DFT results

Within r2SCAN, K2TlGdI6 [C2] (remark: the magnetic order is undecided) is found to have a net magnetic moment of 0.70 μB per atom. Ag2MgSnTe4 [I-42m] was studied in r²SCAN+rVV10, where its density equals 5.46 g/cm³, its energy above competing phases equals 42 meV/atom and its cohesive energy equals 3.04 eV/atom. chalcopyrite MgGeAs2 was studied in the study of doping limits (r²SCAN, against HSE06's band edges), where its p-type doping limit above the valence-band top equals 0.15 eV and its n-type doping limit below the conduction-band bottom equals 0.10 eV. Within r2SCAN, MnTi16Sn3O40 [P1] (remark: the magnetic order is undecided) is found to have a largest atomic moment of 2.51 μB, a magnetisation of 0.05 T and a lead of parallel spins over the best other order of 0.0 meV per magnetic atom. Within HSE06, Fe5Si3O12 [Cc] is found to have a calculated least direct gap of 2.11 eV. Within r2SCAN, a (010)-oriented Zr3AlO surface [Cmcm] is found to have a surface energy of 1.59 J/m². SbTe2 [C2/m] was studied in rev-vdW-DF2, where its net magnetic moment equals 0.00 μB per atom. Gd5Pb3 [P63/mcm] was studied in r²SCAN+rVV10, where its bulk modulus equals 59 GPa. Within HSE06, In2GeSe [I-42d] is found to have a calculated least direct gap of 0.49 eV and a calculated band gap with spin-orbit coupling of 0.39 eV. Tb4As3S [I4/mmm] was studied in r2SCAN, where its density equals 7.74 g/cm³, its energy above competing phases equals 0 meV/atom and its states at Fermi level equals 0.20 per eV per atom. Within HSE06, Ga2GeO5 [Cmcm] is found to have a calculated band gap of 4.55 eV. chalcopyrite AgInTe2 was studied in HSE06, where its calculated band gap equals 0.96 eV. In experiments on it, the band gap is 1.04 eV.